DFT results

* B5N4P (space group I-4), (100) surface, 9.0 Å film: LDA electron affinity 4.1 eV
* MgCd2Te3 (space group Cc), (010) surface, 6.9 Å film: PBEsol calculated band gap 1.8 eV
* Zn3Al2Sn3N8 (space group P-4), neutral Sn vacancy (site 2 of 2), 32-atom cell, from the pure elements: r2SCAN+D3(BJ) formation energy 6.9 eV
* Ca₂LaTaO₆ (space group C2/m): SevenNet-0 (machine-learned potential) (remark: without LO-TO splitting) highest zone-center phonon frequency 734 cm⁻¹
* rhombohedral lanthanum gallate, Pb on the Ga site, site fraction 1/8: DD-RSH-CAM calculated widest gap near the Fermi level 2.806 eV, calculated gap between filled and empty levels 1.772 eV, net spin moment of the cell 1 μB, largest spin moment on one atom 0.229 μB [lab value: undoped LaGaO3 (Pnma): band gap = 4.4 eV]
* In₃GaAl₂Sb₆ (space group P2), Tl on the In site (site 1 of 2), site fraction 1/6: MS-PBEl (remark: doubtful: it includes the strain energy of another functional's geometry) substitution energy 0.5 eV
* Ni₃CuAl₃(11-20) slab (space group R3m), 6.7 Å thick film: LDA density of states within about 0.2 eV of the Fermi level 1.115 states/eV per atom
* Co₂AuSi₄ (space group R-3m), Ge on the Si site (10-fold site), site fraction 1/16: r2SCAN lattice constant a 3.685 Å, lattice constant c 24.78 Å, mean distance from the doped site to its 10 nearest neighbours 2.535 Å, change in volume per atom 0.770 %
* alpha′-aluminum hydride, neutral H vacancy (site 2 of 4), 72-atom supercell: vdW-DF net spin moment of the cell 1 μB, largest spin moment on one atom 0.276 μB
* La4SbTe2S (space group P2/m): HSE06 density of states within about 0.4 eV of the Fermi level 0.401 states/eV per atom
* L12 AuCu3 (space group Pm-3m): TM density of states within about 0.4 eV of the Fermi level 0.281 states/eV per atom
* SrAg₂Si₂ (space group I4/mmm), Y on the Sr site, site fraction 1/5: PBEsol substitution energy -0.5 eV
* Pd₂In (space group Pnma): PBEsol density of states within about 0.4 eV of the Fermi level 0.410 states/eV per atom
* In₄Bi₃ (space group R-3), neutral Bi-on-In antisite (site 1 of 3), 28-atom supercell: PBEsol density of states within about 0.4 eV of the Fermi level 0.499 states/eV per atom
* anticotunnite magnesium silicide(010) slab, 8.3 Å thick film: HSE06 ionization potential 3.9 eV
* Sc₂AlN₃ (space group I4/mmm): r2SCAN mean electron effective mass 0.26 electron masses